Relaxed structures from a DFT study of Co on Pb's site in PbZrO3 (Pbam)

They can include metastable forms and reference structures, such as a clean host or a free molecule. Learned potentials proposed many of the starting structures, and made any amorphous part.

A periodic cell (CoO48Pb15Zr16, charge -3), relaxed in HSE06 with forces of up to 0.10 eV/Å left:
80
Lattice="-5.9157 0 8.2202 5.9157 0 8.2202 0 11.8259 0" pbc="T T T"
O 0.227 2.685 1.912
O -0.155 8.929 1.909
O -0.019 5.836 1.992
Zr -1.399 7.334 2.065
O -0.078 11.688 2.404
O 1.606 4.07 4.04
Pb 1.857 7.339 4.002
Pb 1.115 1.632 4.148
O -1.346 1.731 4.122
O -1.62 7.644 4.099
O 1.322 10.008 4.111
Pb -1.097 10.375 4.054
Pb -1.908 4.319 4.302
O -2.995 5.937 5.776
O 2.865 5.96 5.875
O -0.07 11.73 5.871
O 2.939 0.006 5.994
O -0.091 5.79 6.045
O -2.961 11.814 6.045
Zr 1.468 4.439 6.135
Zr 1.567 10.385 6.132
Zr -1.546 1.406 6.179
Zr 4.415 1.441 6.205
O 0.246 2.719 6.184
Zr -1.396 7.35 6.151
Zr -4.366 10.389 6.168
O 3.127 3.045 6.317
O -2.664 3.165 6.326
O -3.117 8.72 6.305
Zr -4.5 4.35 6.415
O 2.819 8.779 6.394
O -0.119 8.906 6.433
O 4.659 1.082 8.217
O -1.139 1.322 8.217
Pb 1.253 1.774 8.215
Co -5.817 2.642 8.217
O 1.353 4.319 8.216
Pb -1.536 4.429 8.218
Pb 4.307 4.444 8.218
O -3.76 5.077 8.218
O -1.715 7.119 8.217
O 4.222 7.332 8.217
Pb -4.115 7.499 8.22
Pb 1.86 7.593 8.219
Pb -1.057 10.214 8.218
Pb 4.797 10.179 8.221
O -4.687 10.428 8.217
O 1.241 10.56 8.217
Zr -4.5 4.351 10.021
O 2.821 8.781 10.039
O -0.117 8.904 10
O 3.128 3.046 10.118
O -2.663 3.168 10.107
O -3.114 8.724 10.128
Zr 4.415 1.442 10.229
O 0.247 2.718 10.249
Zr -1.545 1.408 10.255
Zr 1.467 4.44 10.299
Zr -1.398 7.35 10.284
Zr -4.365 10.391 10.268
Zr 1.567 10.386 10.303
O 2.94 0.005 10.44
O -0.095 5.786 10.387
O -2.962 11.817 10.391
O 2.864 5.961 10.555
O -0.069 11.731 10.564
O -2.998 5.941 10.658
Pb -1.907 4.323 12.133
Pb 1.115 1.634 12.288
O -1.344 1.735 12.312
O -1.619 7.644 12.335
O 1.322 10.007 12.323
O 1.605 4.071 12.392
Pb 1.857 7.339 12.439
Pb -1.097 10.375 12.381
O -0.077 11.688 14.029
O -0.017 5.836 14.441
Zr -1.398 7.335 14.37
O 0.228 2.684 14.524
O -0.156 8.93 14.524

A periodic cell (CoO48Pb15Zr16, charge +5, net moment 2 μB), relaxed in HSE06:
80
Lattice="-5.9157 0 8.2202 5.9157 0 8.2202 0 11.8259 0" pbc="T T T"
O 0.292 2.554 1.335
O 0.142 8.683 1.428
Zr -1.365 7.312 2.052
O -0.23 5.628 2.215
Zr 1.473 10.457 2.173
O -0.193 11.598 2.45
O 1.329 4.137 4.014
Pb -1.478 4.445 3.99
O -1.276 1.83 4.122
O -1.632 7.699 4.086
O 1.484 10.001 4.081
Pb 1.845 7.325 4.171
Pb -1.309 10.428 4.322
Pb 1.147 1.471 4.376
O -3.056 6.02 5.768
O 2.853 6.005 5.848
O -0.033 11.786 5.819
O 2.817 0.116 6.014
Zr 4.318 1.388 6.044
O -2.899 11.757 5.968
Zr 1.482 4.41 6.123
O -0.09 5.804 6.107
Zr -1.619 1.526 6.217
O 3.235 3.14 6.192
Zr -4.331 4.54 6.174
Zr -1.387 7.348 6.168
Zr 1.519 10.31 6.191
O 0.237 2.74 6.321
O -0.134 8.957 6.34
O -2.779 3.18 6.489
O 3.011 8.891 6.536
O -3.123 8.82 6.689
O 4.706 1.065 8.214
O -1.187 1.191 8.218
Co -5.372 1.483 8.193
Pb 1.185 1.466 8.215
Pb 4.243 4.41 8.219
Pb -1.398 4.508 8.217
O 1.738 4.624 8.216
O -4.326 5.508 8.217
O 4.144 6.924 8.216
O -1.755 6.985 8.218
Pb 1.833 7.313 8.228
Pb -4.142 7.665 8.215
Pb 4.486 10.04 8.219
Pb -1.253 10.29 8.217
O 1.234 10.667 8.216
O -4.704 11.736 8.251
O -3.129 8.817 9.744
O -2.777 3.183 9.946
O 3.011 8.892 9.895
O 0.238 2.74 10.113
O -0.137 8.959 10.095
Zr -1.621 1.527 10.217
O 3.241 3.143 10.24
Zr 1.52 10.313 10.241
Zr 1.483 4.41 10.31
Zr -4.328 4.541 10.26
O -0.093 5.803 10.328
Zr -1.389 7.349 10.267
O 2.82 0.115 10.418
Zr 4.326 1.385 10.386
O -2.891 11.75 10.474
O 2.842 6.017 10.571
O -0.029 11.787 10.615
O -3.058 6.019 10.674
Pb 1.15 1.472 12.054
Pb -1.308 10.432 12.111
O -1.276 1.823 12.31
Pb 1.846 7.317 12.268
O -1.634 7.708 12.346
O 1.342 4.145 12.415
Pb -1.48 4.455 12.449
O 1.481 10.003 12.353
O -0.181 11.609 14.007
O -0.224 5.638 14.208
Zr 1.476 10.454 14.258
Zr -1.368 7.315 14.382
O 0.148 8.679 15.011
O 0.28 2.596 15.099

A periodic cell (CoO48Pb15Zr16, charge -1), relaxed in HSE06 with forces of up to 0.17 eV/Å left:
80
Lattice="-5.9157 0 8.2202 5.9157 0 8.2202 0 11.8259 0" pbc="T T T"
O 0.244 2.764 1.942
O -0.164 8.943 1.936
Zr 1.42 4.454 2.069
O -0.043 5.846 2.105
Zr -1.426 7.33 2.074
O -0.058 11.711 2.405
Pb 1.843 7.545 3.998
O -1.321 1.796 4.092
O 1.667 4.11 4.107
O -1.694 7.625 4.114
O 1.351 9.997 4.116
Pb -1.099 10.331 4.066
Pb 1.164 1.582 4.21
Pb -1.786 4.259 4.254
O -0.034 11.765 5.839
O -0.099 5.794 6.011
O -3.018 5.92 5.971
O 2.865 5.972 6.049
O -2.925 11.805 6.023
O 2.961 0.035 6.062
Zr -1.525 1.407 6.161
Zr 4.455 1.45 6.191
O 0.272 2.726 6.159
O -2.645 3.151 6.196
Zr 1.449 4.493 6.152
Zr -1.408 7.314 6.165
Zr -4.367 10.444 6.164
Zr 1.576 10.409 6.161
O -3.176 8.716 6.271
O 3.172 3.066 6.394
O 2.806 8.794 6.351
O -0.156 8.923 6.378
O 4.864 1.372 8.216
O -1.226 1.538 8.218
Pb 1.292 1.842 8.218
Co -5.63 2.79 8.217
Pb -1.761 4.157 8.218
O -4.273 4.261 8.217
O 1.378 4.311 8.216
Pb 4.181 4.393 8.219
O -1.745 7.285 8.217
O 4.25 7.394 8.217
Pb -4.114 7.633 8.224
Pb 1.86 7.599 8.225
Pb -1.087 10.095 8.219
Pb 4.791 10.078 8.226
O -4.653 10.327 8.217
O 1.218 10.498 8.216
O 3.173 3.067 10.038
O 2.812 8.801 10.074
O -0.151 8.919 10.051
Zr 4.455 1.449 10.244
O -2.643 3.155 10.237
O -3.169 8.722 10.159
Zr -1.525 1.408 10.276
O 0.276 2.724 10.274
Zr 1.447 4.495 10.281
Zr -1.409 7.315 10.271
Zr -4.364 10.443 10.272
Zr 1.576 10.411 10.276
O 2.96 0.037 10.367
O -0.104 5.79 10.419
O 2.862 5.975 10.367
O -2.928 11.81 10.414
O -3.021 5.925 10.463
O -0.035 11.765 10.591
Pb 1.164 1.583 12.228
Pb -1.789 4.265 12.182
O -1.318 1.799 12.342
O 1.666 4.113 12.325
O -1.692 7.628 12.32
O 1.352 9.996 12.317
Pb -1.097 10.329 12.374
Pb 1.838 7.551 12.462
O -0.055 11.714 14.026
O -0.039 5.85 14.326
Zr 1.42 4.455 14.367
Zr -1.425 7.332 14.364
O 0.245 2.764 14.491
O -0.168 8.946 14.493

A periodic cell (CoO48Pb15Zr16, net moment 3 μB), relaxed in HSE06:
80
Lattice="-5.9157 0 8.2202 5.9157 0 8.2202 0 11.8259 0" pbc="T T T"
O -0.142 8.91 1.795
O 0.261 2.756 1.886
Zr 1.435 4.473 2.096
Zr -1.419 7.343 2.064
O -0.062 5.83 2.172
O -0.071 11.719 2.41
O -1.277 1.822 4.103
O 1.615 4.084 4.112
Pb -1.812 4.316 4.089
Pb 1.859 7.447 4.064
O -1.669 7.674 4.112
O 1.339 9.988 4.116
Pb -1.106 10.364 4.14
Pb 1.149 1.532 4.187
O -0.027 11.782 5.807
O -3.024 5.939 5.897
O 2.892 5.938 5.874
O -2.939 0.002 5.979
O 2.932 0.044 6.041
O -0.073 5.831 6.057
Zr 4.412 1.436 6.158
Zr -1.549 1.452 6.169
Zr 1.414 4.47 6.15
Zr -1.412 7.35 6.173
Zr -4.361 10.425 6.16
Zr 1.565 10.373 6.161
O 0.255 2.756 6.324
O -2.676 3.144 6.268
O 3.203 3.108 6.292
O -3.129 8.756 6.36
O 2.81 8.77 6.419
O -0.151 8.953 6.405
O -1.189 1.268 8.217
O 4.782 1.375 8.217
Pb 1.202 1.582 8.217
Co -5.314 2.45 8.217
Pb -1.805 4.339 8.218
O -4.267 4.354 8.216
Pb 4.062 4.425 8.218
O 1.738 4.594 8.217
O -1.76 7.121 8.217
O 4.146 7.058 8.217
Pb 1.809 7.515 8.221
Pb -4.145 7.644 8.222
Pb -1.132 10.219 8.219
Pb 4.826 10.208 8.224
O -4.656 10.496 8.217
O 1.19 10.649 8.216
O 2.819 8.779 10.008
O -0.146 8.948 10.025
O 0.259 2.752 10.11
O 3.206 3.113 10.145
O -3.123 8.762 10.068
O -2.672 3.149 10.166
Zr 4.411 1.436 10.274
Zr -1.549 1.453 10.266
Zr 1.412 4.473 10.283
Zr -1.414 7.351 10.264
Zr -4.361 10.425 10.277
Zr 1.564 10.373 10.274
O 2.926 0.05 10.39
O -0.083 5.824 10.375
O -2.946 0.01 10.459
O -3.03 5.943 10.535
O 2.885 5.945 10.557
O -0.03 11.78 10.627
Pb 1.148 1.532 12.243
O -1.277 1.824 12.33
O 1.615 4.087 12.32
Pb -1.811 4.321 12.342
O -1.67 7.673 12.323
O 1.339 9.989 12.318
Pb -1.106 10.364 12.301
Pb 1.858 7.448 12.391
O -0.067 11.723 14.019
Zr 1.436 4.472 14.337
O -0.054 5.835 14.258
Zr -1.417 7.344 14.374
O 0.26 2.757 14.548
O -0.147 8.915 14.635

A periodic cell (CoO48Pb15Zr16, charge +5, net moment 2 μB), relaxed in DD-RSH-CAM with forces of up to 0.14 eV/Å left:
80
Lattice="-5.9157 0 8.2202 5.9157 0 8.2202 0 11.8259 0" pbc="T T T"
O 0.118 8.682 1.435
O 0.419 2.689 1.517
Zr -1.33 7.276 2.054
Zr 1.483 10.43 2.144
O -0.138 11.689 2.185
O -0.166 5.662 2.251
Pb -1.66 4.326 3.878
O -1.31 1.762 4.098
O 1.538 4.21 4.061
O -1.621 7.732 4.078
O 1.313 10.081 4.091
Pb 1.926 7.329 4.211
Pb 1.075 1.465 4.393
Pb -1.193 10.368 4.373
O -3.005 6.072 5.777
O -0.052 0.005 5.867
O 2.911 5.972 5.86
O 2.755 0.094 6.012
O -2.911 11.751 6.017
Zr 4.265 1.304 6.135
Zr 1.428 4.436 6.13
Zr -4.321 4.609 6.131
Zr -1.651 1.514 6.188
O 3.268 3.156 6.197
O -0.015 5.869 6.156
Zr -1.362 7.339 6.16
Zr 1.525 10.299 6.201
O 0.224 2.764 6.274
O -0.217 9.046 6.278
O -2.793 3.194 6.472
O 2.95 8.848 6.496
O -3.136 8.816 6.659
Co -5.319 1.299 8.212
O -1.235 1.275 8.216
O 4.52 1.333 8.218
Pb 1.1 1.445 8.216
Pb 4.121 4.252 8.219
Pb -1.563 4.453 8.22
O 1.824 4.58 8.217
O -4.233 5.531 8.216
O 4.156 6.97 8.218
O -1.746 7.07 8.217
Pb 1.892 7.334 8.225
Pb -4.083 7.672 8.207
Pb 4.546 9.939 8.224
Pb -1.257 10.299 8.218
O 1.189 10.61 8.216
O -4.544 11.289 8.217
O -3.151 8.806 9.766
O 2.946 8.851 9.935
O -2.795 3.191 9.959
Zr -1.655 1.512 10.244
O 0.222 2.767 10.164
O 3.267 3.161 10.239
O -0.225 9.05 10.155
Zr 1.523 10.302 10.233
Zr 4.265 1.308 10.299
Zr 1.427 4.44 10.304
Zr -4.323 4.608 10.303
O -0.019 5.87 10.277
Zr -1.366 7.339 10.276
O 2.756 0.094 10.426
O -2.913 11.744 10.403
O -0.051 0.007 10.563
O 2.901 5.984 10.566
O -3.003 6.067 10.665
Pb 1.073 1.471 12.037
Pb -1.194 10.371 12.06
Pb 1.925 7.327 12.23
O -1.314 1.746 12.334
O 1.304 10.085 12.343
O 1.546 4.22 12.371
O -1.62 7.737 12.359
Pb -1.661 4.33 12.561
O -0.165 5.66 14.18
Zr 1.493 10.435 14.289
O -0.136 11.683 14.268
Zr -1.332 7.273 14.385
O 0.417 2.693 14.909
O 0.138 8.659 15.021

A periodic cell (CoO48Pb15Zr16, charge +4, net moment 3 μB), relaxed in DD-RSH-CAM with forces of up to 0.11 eV/Å left:
80
Lattice="-5.9157 0 8.2202 5.9157 0 8.2202 0 11.8259 0" pbc="T T T"
O 0.283 2.721 1.652
O 0.238 0.234 1.918
Zr -1.376 7.293 2.033
O -0.231 9.055 1.956
O -0.002 5.822 2.191
O 1.232 10.188 4.022
O -0.983 1.758 4.108
O 1.494 3.687 4.122
Pb -1.823 4.354 4.104
Pb 1.929 7.45 4.105
O -1.617 7.681 4.09
Pb -1.151 10.1 4.137
Pb 1.066 1.692 4.822
O 2.599 0.47 5.659
O 2.899 5.962 5.715
O -0.006 0.1 5.936
O -3.049 0.055 6.005
O -2.943 5.91 5.964
O -0.036 5.856 6.143
Zr -1.391 7.377 6.135
O 2.852 8.885 6.148
Zr 1.479 10.348 6.093
O -2.728 3.135 6.175
O 3.271 3.255 6.178
Zr 1.497 4.549 6.241
O -3.124 8.753 6.229
O -0.157 9.046 6.171
Zr -4.37 10.401 6.154
Zr -1.667 1.409 6.257
O 0.29 2.823 6.441
Pb -1.751 4.551 7.945
Pb -4.072 7.559 8.053
Pb 4.816 10.14 8.104
O -1.225 1.314 8.194
O 4.26 1.568 8.199
O 1.851 4.496 8.225
O -4.11 4.707 8.229
O -1.771 7.126 8.188
O 4.193 7.369 8.206
O -4.695 10.224 8.168
O 1.314 10.444 8.166
Pb 1.175 1.567 8.301
Pb 4.206 4.081 8.259
Pb 1.786 7.643 8.404
Pb -1.061 10.303 8.395
Co -4.4 1.455 9.866
O -3.113 2.69 9.987
O -0.102 8.885 9.995
O -3.16 0.172 10.148
O 0.195 2.817 10.111
O -3.082 8.738 10.096
Zr 4.342 1.434 10.24
Zr -4.419 4.527 10.246
O 2.751 8.732 10.19
Zr -4.404 10.205 10.226
Zr -1.37 1.464 10.288
O 3.24 3.117 10.322
Zr 1.444 4.509 10.283
O 0.052 5.923 10.264
Zr -1.379 7.326 10.263
Zr 1.581 10.405 10.298
O -0.12 11.688 10.256
O 3.018 11.807 10.416
O 2.951 5.966 10.51
O -2.952 5.804 10.653
O -1.224 1.691 12.275
O 1.606 4.186 12.327
Pb 1.876 7.478 12.292
O -1.604 7.667 12.289
O 1.225 10.111 12.306
Pb 1.182 1.76 12.491
Pb -1.11 10.183 12.466
Pb -1.597 4.415 12.628
O -0.118 5.799 14.247
O 0.153 2.839 14.32
O -0.231 11.664 14.27
Zr -1.456 1.476 14.398
Zr 1.418 4.464 14.431
Zr -1.425 7.357 14.382
O -0.186 8.945 14.428

A periodic cell (CoO48Pb15Zr16, charge +3, net moment 2 μB), relaxed in DD-RSH-CAM with forces of up to 0.11 eV/Å left:
80
Lattice="-5.9157 0 8.2202 5.9157 0 8.2202 0 11.8259 0" pbc="T T T"
O 0.258 2.753 1.703
O 0.221 0.204 1.889
Zr -1.37 7.282 2.039
O -0.238 9.063 1.979
O -0.001 5.822 2.189
O 1.221 10.197 4.024
O -0.978 1.755 4.125
O 1.492 3.696 4.135
Pb -1.803 4.324 4.113
Pb 1.927 7.444 4.055
O -1.618 7.673 4.09
Pb -1.154 10.057 4.1
Pb 1.081 1.696 4.827
O 2.605 0.469 5.643
O 2.895 5.966 5.706
O -2.984 5.946 5.898
O -3.066 0.061 6.035
O 0.003 0.107 5.959
O 3.27 3.254 6.145
O -0.039 5.844 6.124
O 2.881 8.916 6.1
Zr 1.466 10.327 6.1
Zr -1.663 1.396 6.249
O -2.704 3.154 6.182
Zr 1.496 4.546 6.249
Zr -1.387 7.345 6.153
O -3.144 8.75 6.201
O -0.156 9.024 6.163
Zr -4.391 10.409 6.158
O 0.295 2.821 6.436
Pb -1.789 4.403 8.025
Pb -4.077 7.611 8.091
O -1.234 1.398 8.189
O 4.25 1.629 8.187
O 1.838 4.441 8.224
O -4.109 4.685 8.215
O -1.781 7.15 8.181
O 4.229 7.456 8.206
Pb 4.79 10.086 8.17
O -4.7 10.152 8.168
O 1.338 10.404 8.166
Pb 1.166 1.582 8.327
Pb 4.229 4.045 8.277
Pb -1.046 10.288 8.43
Pb 1.746 7.646 8.507
Co -4.392 1.463 9.869
O -3.072 2.743 9.995
O -0.087 8.86 9.975
O 0.205 2.808 10.127
O -3.084 8.745 10.101
O -3.128 0.153 10.162
Zr 4.414 1.439 10.237
Zr -4.44 4.47 10.245
O 0.047 5.909 10.231
O 2.77 8.766 10.194
Zr -4.385 10.273 10.235
O -0.107 11.691 10.185
Zr -1.433 1.454 10.286
O 3.261 3.128 10.331
Zr 1.459 4.503 10.274
Zr -1.391 7.301 10.254
Zr 1.598 10.433 10.311
O 3.036 11.822 10.398
O 2.931 5.998 10.456
O -2.963 5.808 10.647
O -1.212 1.678 12.271
O 1.618 4.183 12.319
O -1.599 7.654 12.276
O 1.224 10.152 12.306
Pb 1.166 1.792 12.438
Pb 1.881 7.481 12.379
Pb -1.129 10.156 12.507
Pb -1.607 4.415 12.622
O -0.122 5.808 14.233
O 0.154 2.85 14.297
O -0.235 11.67 14.283
Zr -1.451 1.477 14.392
Zr 1.416 4.489 14.42
Zr -1.447 7.363 14.384
O -0.189 8.944 14.376

A periodic cell (CoO48Pb15Zr16, charge +3, net moment 4 μB), relaxed in DD-RSH-CAM with forces of up to 0.11 eV/Å left:
80
Lattice="-5.9157 0 8.2202 5.9157 0 8.2202 0 11.8259 0" pbc="T T T"
O 0.235 2.786 1.674
O 0.194 0.183 1.877
Zr -1.376 7.287 2.041
O -0.235 9.06 1.985
O 0.006 5.835 2.194
O 1.222 10.193 4.027
O -0.971 1.757 4.123
O 1.496 3.692 4.131
Pb -1.799 4.321 4.115
Pb 1.928 7.455 4.064
O -1.62 7.674 4.092
Pb -1.152 10.065 4.096
Pb 1.086 1.689 4.821
O 2.608 0.466 5.641
O 2.897 5.964 5.715
O -2.985 5.947 5.9
O 0.004 0.104 5.96
O -3.068 0.067 6.053
O 3.268 3.248 6.147
O -0.04 5.84 6.122
O 2.889 8.924 6.093
Zr 1.465 10.326 6.105
O -2.702 3.152 6.183
Zr 1.498 4.547 6.248
Zr -1.385 7.345 6.154
O -3.148 8.748 6.198
O -0.152 9.02 6.171
Zr -4.393 10.41 6.158
Zr -1.657 1.394 6.25
O 0.298 2.818 6.429
Pb -1.789 4.391 8.045
Pb -4.078 7.612 8.089
O -1.235 1.404 8.188
O 4.252 1.612 8.191
O 1.831 4.429 8.225
O -4.113 4.686 8.217
O -1.779 7.159 8.18
O 4.239 7.458 8.207
Pb 4.791 10.092 8.181
O -4.693 10.156 8.17
O 1.337 10.396 8.169
Pb 1.168 1.59 8.329
Pb 4.233 4.055 8.286
Pb -1.056 10.287 8.425
Pb 1.732 7.64 8.522
Co -4.399 1.47 9.76
O -3.042 2.765 9.978
O -0.09 8.859 9.973
O -3.112 0.134 10.14
O 0.211 2.803 10.137
O -3.089 8.739 10.112
Zr 4.403 1.434 10.239
Zr -4.44 4.483 10.249
O 0.043 5.908 10.224
O 2.772 8.769 10.194
Zr -4.383 10.271 10.239
O -0.104 11.693 10.19
Zr -1.427 1.451 10.289
O 3.248 3.12 10.332
Zr 1.458 4.504 10.276
Zr -1.398 7.299 10.257
Zr 1.591 10.434 10.315
O 3.021 0.002 10.409
O 2.934 5.99 10.442
O -2.962 5.814 10.646
O -1.21 1.681 12.276
O 1.617 4.184 12.322
O -1.598 7.655 12.278
O 1.226 10.148 12.31
Pb 1.168 1.788 12.436
Pb 1.88 7.489 12.39
Pb -1.136 10.156 12.506
Pb -1.612 4.409 12.623
O -0.118 5.811 14.237
O 0.16 2.847 14.31
O -0.234 11.667 14.29
Zr -1.445 1.479 14.395
Zr 1.416 4.49 14.422
Zr -1.447 7.361 14.387
O -0.183 8.939 14.379

A periodic cell (CoO48Pb15Zr16, charge +2, net moment 3 μB), relaxed in DD-RSH-CAM with forces of up to 0.13 eV/Å left:
80
Lattice="-5.9157 0 8.2202 5.9157 0 8.2202 0 11.8259 0" pbc="T T T"
O 0.247 2.795 1.761
O 0.002 5.851 2
O -0.177 8.935 1.994
Zr 1.518 4.545 2.118
Zr -1.386 7.319 2.093
O -0.051 11.746 2.37
Pb -1.781 4.081 4.039
O -1.237 1.753 4.088
O 1.699 4.447 4.112
O -1.743 7.341 4.121
Pb 1.801 7.764 4.072
O 1.334 10.071 4.114
Pb -1.076 10.323 4.19
Pb 1.165 1.438 4.38
O 0.014 11.823 5.821
O 2.91 0.036 6.081
Zr 4.39 1.353 6.109
O 3.183 3.04 6.092
O -2.697 3.138 6.065
O -3.174 8.721 6.116
O 2.76 8.714 6.144
O -2.908 11.795 6.064
Zr -1.593 1.453 6.203
O 0.261 2.759 6.179
Zr 1.392 4.495 6.15
Zr -1.424 7.354 6.154
O -0.206 8.996 6.185
Zr 1.557 10.349 6.189
Zr -4.377 10.452 6.177
O -0.077 5.845 6.317
O 2.939 5.878 6.503
O -2.971 5.884 6.574
O -1.212 1.494 8.218
O 4.869 1.519 8.216
Pb 1.181 1.785 8.217
Co -5.565 2.66 8.216
O -4.394 4.009 8.217
O 1.616 4.136 8.215
Pb -1.692 4.504 8.235
Pb 3.943 4.591 8.218
Pb 1.878 7.47 8.224
Pb -4.088 7.564 8.225
O 4.27 7.586 8.216
O -1.653 7.69 8.217
Pb 4.815 9.939 8.222
Pb -1.167 10.032 8.216
O -4.645 10.28 8.217
O 1.228 10.319 8.217
O -2.973 5.883 9.856
O 2.938 5.88 9.927
O -0.085 5.836 10.109
Zr -1.592 1.452 10.234
O -0.205 8.995 10.246
Zr 1.556 10.351 10.246
Zr 4.392 1.351 10.325
O 0.26 2.761 10.252
O 3.179 3.037 10.346
Zr 1.396 4.493 10.283
Zr -1.42 7.358 10.282
O -3.177 8.715 10.311
O 2.76 8.716 10.287
Zr -4.378 10.453 10.26
O 2.911 0.035 10.351
O -2.691 3.146 10.356
O -2.909 11.797 10.37
O 0.014 -0.001 10.614
Pb 1.164 1.44 12.058
O -1.239 1.758 12.346
O 1.696 4.449 12.322
O -1.744 7.338 12.312
O 1.334 10.071 12.319
Pb -1.074 10.324 12.259
Pb -1.782 4.085 12.401
Pb 1.8 7.761 12.368
O -0.05 11.748 14.056
Zr 1.521 4.548 14.318
Zr -1.383 7.322 14.341
O -0.002 5.847 14.431
O -0.177 8.937 14.433
O 0.247 2.794 14.672

A periodic cell (CoO48Pb15Zr16, charge -1, net moment 2 μB), relaxed in DD-RSH-CAM:
80
Lattice="-5.9157 0 8.2202 5.9157 0 8.2202 0 11.8259 0" pbc="T T T"
O 0.286 2.731 2.03
O -0.055 5.849 2.041
O -0.198 8.957 1.985
Zr 1.435 4.51 2.058
Zr -1.445 7.325 2.084
O -0.063 11.717 2.396
Pb 1.863 7.636 4.034
Pb -1.064 10.292 4.038
Pb 1.14 1.663 4.091
O -1.342 1.753 4.095
O 1.694 4.162 4.09
O -1.7 7.578 4.119
O 1.331 10.037 4.111
Pb -1.789 4.161 4.22
O -0.044 11.758 5.913
O -2.961 0.019 6.099
O 2.97 0.005 6.088
O 0.26 2.756 6.121
O -0.073 5.809 6.066
O -3.014 5.951 6.071
O 2.884 5.963 6.084
Zr -1.502 1.391 6.157
Zr 4.407 1.417 6.197
O -2.639 3.146 6.163
Zr 1.461 4.498 6.157
Zr -1.392 7.293 6.15
O -3.192 8.74 6.218
Zr 1.557 10.421 6.162
Zr -4.368 10.459 6.176
O 2.775 8.766 6.26
O -0.161 8.923 6.305
O 3.175 3.062 6.352
O 4.785 1.313 8.219
O -1.228 1.635 8.218
Pb 1.239 1.87 8.215
Co -5.493 2.619 8.232
Pb -1.76 4.121 8.215
O -4.185 4.239 8.212
O 1.373 4.243 8.217
O -1.714 7.481 8.215
O 4.261 7.523 8.212
Pb 1.867 7.643 8.224
Pb -4.071 7.658 8.228
Pb -1.093 9.986 8.211
Pb 4.768 10.008 8.222
O -4.667 10.27 8.217
O 1.253 10.341 8.215
Pb 4.156 4.433 8.258
O 3.193 3.073 10.075
O 2.787 8.776 10.15
O -0.156 8.92 10.118
Zr 4.407 1.399 10.239
O -3.181 8.745 10.208
O -2.971 0.025 10.341
Zr -1.507 1.388 10.275
O 0.266 2.754 10.31
O -2.643 3.144 10.266
Zr 1.444 4.51 10.277
O 2.885 5.956 10.299
Zr -1.403 7.306 10.288
Zr -4.367 10.447 10.265
Zr 1.548 10.412 10.276
O 2.953 0.011 10.35
O -0.091 5.805 10.367
O -3.026 5.95 10.355
O -0.04 11.767 10.527
Pb -1.799 4.179 12.197
Pb 1.131 1.653 12.316
O -1.329 1.762 12.34
O 1.706 4.164 12.332
O -1.695 7.582 12.316
O 1.333 10.035 12.326
Pb -1.071 10.284 12.426
Pb 1.849 7.638 12.479
O -0.055 11.726 14.035
O 0.278 2.755 14.433
Zr 1.452 4.499 14.364
O -0.024 5.862 14.377
Zr -1.432 7.309 14.358
O -0.205 8.963 14.433

A periodic cell (CoO48Pb15Zr16, charge -2, net moment 1 μB), relaxed in DD-RSH-CAM:
80
Lattice="-5.9157 0 8.2202 5.9157 0 8.2202 0 11.8259 0" pbc="T T T"
Zr 1.383 4.448 2.029
O -0.078 5.809 2.012
Zr -1.41 7.337 2.038
O 0.253 2.706 2.119
O -0.147 8.893 2.113
O -0.109 11.59 2.084
Pb -1.085 10.256 3.787
O -1.245 1.446 4.103
Pb 1.179 1.763 4.119
O 1.626 4.112 4.099
O -1.672 7.543 4.119
O 1.298 10.227 4.101
Pb 1.889 7.493 4.208
Pb -1.826 4.484 4.373
O -3.009 5.851 5.861
O 2.845 5.949 5.897
O -0.124 5.782 6.004
Zr -1.51 1.401 6.147
O 0.243 2.742 6.06
O -2.67 3.113 6.143
O 2.803 8.747 6.124
Zr 1.561 10.434 6.134
O 3.01 11.795 6.095
Zr 4.419 1.482 6.182
Zr 1.43 4.481 6.174
Zr -1.402 7.375 6.18
Zr -4.303 10.416 6.171
O -2.931 11.816 6.191
O -3.138 8.705 6.259
O -0.078 8.854 6.333
O 3.132 3.038 6.371
O -0.013 11.74 6.378
O 4.682 1.192 8.217
O -1.248 1.734 8.217
Pb 1.166 1.772 8.239
Co -5.606 2.699 8.218
Pb -1.759 4.135 8.224
O 1.259 4.239 8.217
O -4.142 4.331 8.216
Pb 4.145 4.41 8.216
O -1.785 7.232 8.214
O 4.191 7.418 8.216
Pb -4.105 7.709 8.222
Pb 1.802 7.792 8.239
O 1.452 10.147 8.215
O -4.627 10.166 8.217
Pb -0.984 10.308 8.234
Pb 4.851 10.591 8.248
O -0.014 11.737 10.044
O 3.13 3.038 10.054
O -0.08 8.854 10.079
O -3.127 8.716 10.157
O -2.927 11.814 10.243
Zr -1.513 1.406 10.292
Zr 4.419 1.49 10.256
O -2.668 3.112 10.286
Zr 1.432 4.493 10.266
Zr -1.408 7.372 10.258
O 2.799 8.747 10.287
Zr -4.296 10.41 10.268
Zr 1.565 10.433 10.307
O 3.005 11.801 10.319
O 0.253 2.731 10.358
O -0.126 5.782 10.417
O 2.851 5.948 10.516
O -3.006 5.849 10.558
Pb -1.836 4.491 12.075
O -1.241 1.456 12.329
Pb 1.178 1.762 12.323
O 1.618 4.11 12.331
O -1.669 7.53 12.312
Pb 1.891 7.514 12.281
O 1.308 10.214 12.33
Pb -1.104 10.261 12.673
O 0.254 2.703 14.317
O -0.138 8.881 14.305
O -0.103 11.593 14.334
Zr 1.383 4.443 14.404
O -0.078 5.805 14.419
Zr -1.408 7.338 14.401
